{"formula": "AuInSn", "sg": "Cm", "xc": "PBEsol", "V/N [Å³/atom]": 24.6}
{"formula": "Sn4Ge3Si3", "sg": "Imm2", "xc": "PBEsol", "remark": "doubtful", "density of states N(E) averaged over approximately EF ± 0.2 eV [states/eV per atom]": 0.082}
{"formula": "Ru2CoNi", "sg": "P-6m2", "xc": "SevenNet-0 (machine-learned potential)", "V/N [Å³/atom]": 12.5}
{"formula": "HfSiO4", "sg": "F-43m", "case": "-1% biaxial strain parallel to (001)", "xc": "PBE", "V/N [Å³/atom]": 23.2, "experiment": "unstrained HfSiO4 (I41/amd): volume = 10.73 Å³/atom (diffraction)"}
{"formula": "AlNO4", "sg": "P3_121", "xc": "SevenNet-0 (machine-learned potential)", "V/N [Å³/atom]": 10.5}
{"formula": "BaAl2SnO6", "sg": "P4/mmm", "xc": "MACE-MPA-0 (machine-learned potential)", "second-order elastic constant C44 [GPa]": 28.56, "νH": 0.395}
{"formula": "Pb3SnO", "sg": "Pm-3m", "xc": "SevenNet-l3i5 (machine-learned potential)", "V/N [Å³/atom]": 27.3}
{"formula": "LuWAs3", "sg": "R-3c", "case": "pressure: 2 GPa", "xc": "SCAN", "calculated band gap [eV]": 0.00}
{"formula": "MnFe3", "sg": "R-3m", "xc": "MEAM (force field)", "second-order elastic constant C44 [GPa]": 66.73, "νH": 0.291, "speed of sound (longitudinal, polycrystalline) [km/s]": 5.910, "transverse sound velocity vt of the polycrystalline aggregate [km/s]": 3.208, "Debye temperature from elastic constants [K]": 467.1}
{"formula": "ZrSn3S8", "sg": "R-3m", "case": "+1.5% biaxial strain parallel to (0001)", "xc": "PBEsol", "V/N [Å³/atom]": 23.6}
{"formula": "InGaAl2Sb4", "sg": "P1", "case": "ordering with P1 symmetry, 50% of pairs unlike", "xc": "PBE", "enthalpy of formation [eV/atom]": -0.14}
{"formula": "TiTaAl6", "sg": "Cmmm", "xc": "PET-MAD-S 1.6 (machine-learned potential)", "compression modulus [GPa]": 112}
{"formula": "SnSi5", "sg": "P3m1", "case": "constrained to the GeSi5 lattice", "xc": "rSCAN", "density of states N(E) averaged over approximately EF ± 0.2 eV [states/eV per atom]": 0.058}
{"formula": "Sr2TiPbO6", "sg": "P4/mmm", "xc": "r2SCAN", "calculated min. direct gap [eV]": 1.230}
{"formula": "Bi2Si3O9", "sg": "P6_3/m", "xc": "r²SCAN+rVV10", "calculated band gap [eV]": 3.96}
{"formula": "La2V2O9", "sg": "C2/m", "xc": "PBEsol", "theoretical density [g cm⁻³]": 5.122, "average nearest-neighbour interatomic distance [Å]": 1.911, "lattice parameter a [Å]": 14.98, "lattice constant b [Å]": 3.710, "lattice constant c [Å]": 6.402, "conventional-cell β [degrees]": 107.4}
{"formula": "NaScZn4As4", "sg": "P2/m", "xc": "r2SCAN", "enthalpy of formation [eV/atom]": -0.61}
{"formula": "ZrNBr", "case": "sheet, -2% biaxial strain in its plane", "xc": "LDA", "frequency of the lowest Γ-point optical mode (negative values denote imaginary frequencies) [cm⁻¹]": 37.21}
{"formula": "Li3Au5", "sg": "P3m1", "xc": "PET-OMat-S (machine-learned potential)", "compression modulus [GPa]": 65}
{"formula": "Hf3AuZn2", "sg": "P-3m1", "case": "uniaxially strained by +2% along [0001]", "xc": "PBEsol", "average strain perpendicular to the loading direction [%]": -0.697}
{"formula": "Cd4Te3Se", "sg": "P-43m", "xc": "LDA", "compression modulus [GPa]": 49}
{"formula": "Al6N3PAs2", "sg": "Cm", "case": "uniaxially strained by -1.5% along [001]", "xc": "PBEsol", "density of states N(E) averaged over approximately EF ± 0.4 eV [states/eV per atom]": 0.032, "strain energy per atom [meV/atom]": 1.314, "stress along the uniaxial loading direction (positive for tension) [GPa]": -1.820}
{"formula": "TlAlF4", "sg": "P4/mmm", "case": "uniaxially strained by +1.5% along [001]", "xc": "PBEsol", "one-third of the trace of the high-frequency dielectric tensor": 2.818}
{"formula": "SrPbO3", "sg": "I4/mcm", "case": "constrained to the BaPbO3 lattice", "xc": "r2SCAN", "calculated band gap [eV]": 0.22, "experiment": "unstrained SrPbO3 (Pnma): band gap = 1.76 eV (optical)"}